DFT results

Al4TeSeS2 [P3m1], neutral Al vacancy (site 2 of 4), 32-atom cell by PBE+D3(BJ) (remark: doubtful: the moment doesn't fit the electron count, so bands are partly filled on this k-mesh) → calculated widest band gap in the vicinity of the Fermi level 0.518 eV, calculated occupied-unoccupied gap 0.000 eV
SnGeO4 [#30] by DFT-r2SCAN → calculated widest band gap in the vicinity of the Fermi level 1.997 eV, calculated occupied-unoccupied gap 1.997 eV
Sn3Ge2SiN8 [Pm], neutral Sn interstitial, 28-atom cell by MS2 → calculated widest band gap in the vicinity of the Fermi level 1.160 eV, calculated occupied-unoccupied gap 0.068 eV
InAl2P2As [Imm2], neutral As-on-In antisite, 30-atom cell by PBE+D3(BJ) → calculated widest band gap in the vicinity of the Fermi level 0.512 eV, calculated occupied-unoccupied gap 0.512 eV
aluminum gallium oxide Al3GaO6 [#8] by r2SCAN+D3(BJ)-ATM → calculated widest band gap in the vicinity of the Fermi level 4.766 eV, calculated occupied-unoccupied gap 4.766 eV; vs experimental value: Al3GaO6 (alloy, R-3c): band gap 7.88 eV (film, XPS energy-loss onset)
sodium lithium niobium oxide NaLiNb2O6 [#146], Cl on the O site (ClO) (site 1 of 2), sublattice concentration 1/24 by DFT-r2SCAN → calculated widest band gap in the vicinity of the Fermi level 3.119 eV, calculated occupied-unoccupied gap 0.871 eV
Ga2AlP2As [#156], neutral As vacancy (VAs), 24 atoms per supercell by HSEsol → calculated widest band gap in the vicinity of the Fermi level 0.815 eV, calculated occupied-unoccupied gap 0.000 eV
GeBi2Te4, Cd on the Bi site (CdBi) in a sheet, +1% in-plane biaxial strain, 1 in 8 substituted by DFT-HSE06 → calculated widest band gap in the vicinity of the Fermi level 1.072 eV, calculated occupied-unoccupied gap 0.000 eV
Ta4As3P [#5], Sb on the As site (SbAs) (site 2 of 2), sublattice concentration 1/12 by PBE0+D3(BJ) → calculated widest band gap in the vicinity of the Fermi level 0.822 eV
ZrGeSi4N8 [C2/m] by HSE06@PBE → calculated widest band gap in the vicinity of the Fermi level 2.650 eV, calculated occupied-unoccupied gap 2.650 eV
InPS4 [#82], neutral In vacancy (VIn), 30 atoms per supercell by DFT-PBE → calculated widest band gap in the vicinity of the Fermi level 0.974 eV, calculated occupied-unoccupied gap 0.254 eV; vs experimental value: undoped InPS4 (I-4): band gap 3.44 eV
GeSi4C5 [#160] by PBE+D3(BJ) → calculated widest band gap in the vicinity of the Fermi level 1.557 eV, calculated occupied-unoccupied gap 1.557 eV
Li2TaNbO6 [R3] by WC → calculated widest band gap in the vicinity of the Fermi level 3.398 eV, calculated occupied-unoccupied gap 3.398 eV
MgHgF4 [Cmmm], neutral Hg-on-Mg antisite, under -0.8% of biaxial strain in the (100) plane ({110} on the underlying tetragonal axes), 24-atom cell by PBE0@PBE → calculated widest band gap in the vicinity of the Fermi level 4.352 eV, calculated occupied-unoccupied gap 4.352 eV
Ga3PAsSb [#44], Al on the Ga site (AlGa) (next to 2 P and 2 Sb), sublattice concentration 1/15 by HSE06@PBE → calculated widest band gap in the vicinity of the Fermi level 1.048 eV, calculated occupied-unoccupied gap 1.048 eV
cesium iron sulfide CsFeS2 [#44] by PBE0 → calculated widest band gap in the vicinity of the Fermi level 3.284 eV, calculated occupied-unoccupied gap 3.284 eV, maximum spin magnetic moment on a single atom 3.573 μ_B
manganese sulfide MnS [#166] by DFT-r2SCAN → calculated widest band gap in the vicinity of the Fermi level 1.704 eV, calculated occupied-unoccupied gap 1.704 eV
scandium gallium aluminum nitride ScGa2Al3N6 [#8], neutral Ga vacancy (VGa) (site 1 of 2), 36 atoms per supercell by DFT-PBEsol → calculated widest band gap in the vicinity of the Fermi level 2.400 eV, calculated occupied-unoccupied gap 0.197 eV
α-Si3N4, neutral Si vacancy (VSi) (site 2 of 2), 28 atoms per supercell by DFT-r2SCAN → calculated widest band gap in the vicinity of the Fermi level 3.281 eV, calculated occupied-unoccupied gap 0.557 eV; vs experimental value: undoped Si3N4 (P31c): optical gap 5.6 eV (powder, diffuse reflectance edge)
Sc3In4GaBAl3N12 [P3], neutral Li interstitial, 24-atom cell by r2SCAN+rVV10 → calculated widest band gap in the vicinity of the Fermi level 1.257 eV, calculated occupied-unoccupied gap 0.000 eV
intermetallic FeGa3 [#136] by DFT (LDA) → calculated widest band gap in the vicinity of the Fermi level 0.436 eV, calculated occupied-unoccupied gap 0.436 eV
HfTi2GeO8 [C222] by MS2 → calculated widest band gap in the vicinity of the Fermi level 2.842 eV, calculated occupied-unoccupied gap 2.842 eV
In4As3P [#215], neutral P vacancy (VP), 32 atoms per supercell by DFT-HSE06 → calculated widest band gap in the vicinity of the Fermi level 0.867 eV, total magnetic moment per cell 1 μ_B, maximum spin magnetic moment on a single atom 0.024 μ_B
wurtzite MgTe [#186], neutral Mg vacancy (VMg), 36 atoms per supercell by PBE0 → calculated widest band gap in the vicinity of the Fermi level 2.550 eV, calculated occupied-unoccupied gap 0.883 eV, total magnetic moment per cell 2 μ_B, maximum spin magnetic moment on a single atom 0.300 μ_B; vs experimental value: undoped MgTe (β, wurtzite, P63mc): band gap 3.49 eV (direct)